Calculated properties

At the PBE+D3(BJ) level, alpha-NaS (#189) (-1% biaxial strain in the (0001) plane) shows a theoretical direct band gap of 1.627 eV.
At the DFT (PBE) level, a two-dimensional (2D) nanosheet of Zr2SSe3 shows a theoretical direct band gap of 1.029 eV.
At the PBE+U level, MgZnO2 (Pmn21) shows a theoretical direct band gap of 2.099 eV. Measurements on MgZnO2 (alloy, P63mc) find a band gap of 4.5 eV (film).
According to DFT (PBEsol), HfGe4SiN8 (#12) (-2.25% uniaxial strain along [001], other dimensions held) has a theoretical direct band gap of 0.944 eV.
According to HSE06+D3(BJ)-ATM, wurtzite ZnO (P63mc) has a theoretical direct band gap of 2.534 eV. Experiment gives ZnO (P63mc) a band gap of 3.2 eV (bulk).
At the GLLB-SC level, Al3GaSb4 (P-43m) shows a theoretical direct band gap of 1.013 eV.
At the HSE06 hybrid DFT level, Al3PAsSb (#44) shows a theoretical direct band gap of 1.875 eV.
According to HSE06+D3(BJ), rock-salt NaI has a theoretical direct band gap of 4.609 eV. In experiments on it, the band gap is 5.9 eV (300 K, Tl-activated scintillator).
According to DFT (PBEsol), Mg6CdZnO8 (#10) (+0.5% biaxial strain in the (010) plane) has a theoretical direct band gap of 2.683 eV.
At the HSE03 level, LiAuTa2O6 (#146) shows a theoretical direct band gap of 2.767 eV.
At the AM05 level, Y2In3AlN6 (#25) (at 4 GPa) (remark: doubtful: the gap is so narrow that the bands may be crossed or inverted) shows a theoretical direct band gap of 0.183 eV.
According to HSE06@PBE, KBiHf2O6 (#25) has a theoretical direct band gap of 4.968 eV.
According to revPBE, RbAg3O2 (#164) (on the lattice of CsAg3O2) has a theoretical direct band gap of 1.381 eV.
At the HSE06@PBE level, In4AlP5 (#44) (-2.4% biaxial strain in the (100) plane) shows a theoretical direct band gap of 1.638 eV. In the lab, Al0.2In0.8P (P63mc) shows a band gap of 1.8 eV (nanostructure, 300 K, broad cathodoluminescence peak assigned to the shell).
At the HSEsol level, In3GaS4 (I422) (at 0.5 GPa) shows a theoretical direct band gap of 0.645 eV.
According to GW (G0W0 from PBEsol), rutile ZnF2 (#136) (at 2.5 GPa) has a theoretical direct band gap of 7.173 eV. As measured, ZnF2 (P42/mnm) at ambient pressure has a band gap of 7.0 eV.